At the r²SCAN level, a calcium atom occupying an yttrium lattice site (site 1 of 4) in Y4Al4O11 (No. 6) (1 in every 8 substituted) shows a largest spin moment on one atom of 0.020 μB. According to GAM, PrAuAl (No. 62) has a largest spin moment on one atom of 2.313 μB. At the r²SCAN level, Cs2IrOCl5 (No. 63) shows a largest spin moment on one atom of 0.840 μB. At the mTASK level, a neutral oxygen interstitial in NaFeAlH6 (No. 149) (cell size N_atoms = 72) (remark: doubtful: the cell's symmetry or starting geometry may have kept it from a lower structure) shows a largest spin moment on one atom of 0.381 μB. At the PBEsol level, NaNiAsO4 (No. 148) shows a largest spin moment on one atom of 1.565 μB. According to PBEsol, a (11-20)-oriented surface of BaScIrO6 (No. 149) (10.6 Å thick film) has a largest spin moment on one atom of 0.851 μB. At the HSEsol level, manganese diboride (MnB2) (No. 191) shows a largest spin moment on one atom of 3.255 μB. As measured, it has an ordered moment of 2.6 μB (powder, for Mn, neutron diffraction). At the HSE06 level, FeTeO3F (P21/c) (remark: not the ground state) shows a largest spin moment on one atom of 4.174 μB. At the HSE06 level, a neutral vacancy on the gallium sublattice (next to 3 As and 1 Sb) in Ga6P2AsSb3 (No. 156) (cell size N_atoms = 36) shows a largest spin moment on one atom of 0.110 μB. According to PBEsol, a tantalum atom occupying a plutonium lattice site in cubic Laves phase PuIr2 (1 in every 8 substituted) has a largest spin moment on one atom of 4.731 μB. At the rVV10 level, a two-dimensional (2D) nanosheet of Mg2MnI6 (No. 162) (thickness of 2 layers) shows a largest spin moment on one atom of 4.514 μB. According to mBEEF, HgCoC4N4S4 (No. 5) has a largest spin moment on one atom of 2.597 μB.